Compound & Space group & System & measured & Theory & Remark & Result \\
\hline
W3MoGeSi7 & Amm2, #38 & - & - & DFT-PBE & - & calculated band gap 0.00 eV \\
PtS2 & P-3m1 & -1.6% biaxial strain in the (0001) plane & PtS2 (P-3m1): highest zone-centre phonon 343 cm⁻¹ (film, Raman) & GFN1-xTB (tight binding) & without LO-TO splitting & highest Γ-point phonon frequency 248 1/cm \\
SrCaTiSnO6 & P4mm, #99 & - & - & rigid-ion Morse (force field) & - & compression modulus 163 GPa \\
TiTaC2 & R3m, #160 & - & - & DFT-PBE & - & V/N 13.7 A^3/atom \\
InAl3B2N6 & P3m1, #156 & - & - & GW (G0W0 from PBE) & - & calculated band gap 1.98 eV \\
YCo6Ge6 & P6/mmm & - & - & DFT-PBE & - & N(E) within ~0.4 eV of E_F 0.738 states/eV per atom \\
MoRe3 & Pmm2 & - & - & MACE-MPA-0 (machine-learned potential) & - & frequency of the lowest Γ-point optical mode (negative values denote imaginary frequencies) 67.80 1/cm \\
TaNiGe & P4/nmm, #129 & - & - & MACE-MPA-0 (machine-learned potential) & - & ΔH_f -0.16 eV per atom \\
Li2AgGe & R-3m, #166 & at 6 GPa & Li2AgGe (R-3m) at ambient pressure: volume 15.20 Å³/atom (150 K, diffraction) & DFT (r2SCAN) & - & V/N 14.0 A^3/atom \\
Ta2CrV2N5 & P3m1, #156 & -0.5% uniaxial strain along [0001] & - & CHGNet 0.3.0 (machine-learned potential) & - & V/N 9.5 A^3/atom \\
α-LiBO2 & - & at 4 GPa & - & DFT-PBEsol & - & static dielectric constant κ 5.8 \\
YSc2N3 & P-3m1, #164 & - & - & DFT (LDA) & - & N(E) within ~0.4 eV of E_F 0.043 states/eV per atom \\
Y3Si6N11 & P4bm, #100 & +0.5% biaxial strain in the (001) plane & - & MACE-MPA-0 (machine-learned potential) & - & energy relative to the unstrained structure 0.663 meV atom⁻¹; mean in-plane normal stress in the tension-positive convention 1.746 GPa \\
GeBi2S2Te2 & I-4m2 & at 4 GPa & - & DFT-PBE & - & cell length a 5.873 Å; lattice constant c 10.79 Å; theoretical density 7.224 g/cc; mean distance to the closest neighbouring atom 2.786 Å; shortest Bi–X distance (X in the first shell) 2.786 Å; longest Bi–neighbour distance in the first coordination sphere 3.154 Å \\
La2YAl3O9 & P-3m1, #164 & -0.8% uniaxial strain along [11-20] & - & DFT (r2SCAN) & - & electron effective mass 0.53 m_0 \\
cubic perovskite BaZrO3 & - & +1.5% uniaxial strain along [001] & - & mBJ & doubtful & harmonic average of the effective mass of holes over crystal directions 1.504 m_0 \\
ScGaBi2O6 & R3 & +0.8% uniaxial strain along [11-20] & - & DFT-PBE & - & V/N 13.4 A^3/atom \\
Zr2TiVSi4 & Pmm2, #25 & at 6 GPa & - & MACE-MPA-0 (machine-learned potential) & - & V/N 15.6 A^3/atom \\
ordered Si0.5Ge0.3Sn0.2 & R3m, #160 & at 0.5 GPa & - & DFT-PBEsol & - & N(E) within ~0.2 eV of E_F 0.195 states/eV per atom \\
K2RbBiCl6 & Fm-3m & - & - & optB88-vdW & - & calculated band gap 3.90 eV \\
ordered Mg0.5Zn0.5O & Cm, #8 & +1% uniaxial strain along [100] & - & PET-OMat-S (machine-learned potential) & - & V/N 12.4 A^3/atom \\
TaPtAs2Br2 & Pm, #6 & - & - & PBE+D3(BJ) & - & V/N 22.3 A^3/atom \\
CdNi2O4 & Fd-3m, #227 & spins alternating (001) planes & - & DFT-PBEsol & - & theoretical density 6.487 g/cc; mean distance to the closest neighbouring atom 1.950 Å \\
CaFeF4 & I4/mcm, #140 & +2.4% biaxial strain in the (001) plane & - & DFT-PBEsol & - & largest atomic spin magnetic moment 3.638 Bohr magnetons; energy relative to the unstrained structure 6.887 meV atom⁻¹; mean in-plane normal stress in the tension-positive convention 2.824 GPa \\